crystal, symmetry, case, theory, result, lab value
L12 TiPd3, -, +2.4% biaxial strain in the (111) plane, DFT-HSE06, average volume per atom 15.1 Å3/atom, unstrained TiPd3 (Pm-3m): volume = 13.94 Å³/atom (diffraction)
β-beryllium monoxide, -, +0.5% biaxial strain in the (001) plane, DFT-PBEsol, average volume per atom 7.2 Å3/atom, unstrained BeO (P42/mnm): volume = 6.97 Å³/atom (diffraction)
NbCo3, "I4/mmm, No. 139", at 4.5 GPa, DFT-PBEsol, average volume per atom 11.5 Å3/atom, -
Nb2TaMo6, "C2/m, No. 12", -, SevenNet-l3i5 (machine-learned potential), "Hill shear modulus 47.57 GPa; Young's modulus E in the Hill approximation 133.9 GPa; polycrystalline Poisson's ratio ν (Hill average) 0.407; polycrystalline P-wave velocity 5.381 km/s; speed of sound (shear waves, polycrystal) 2.130 km/s; ΘD (elastic) 281.8 K", -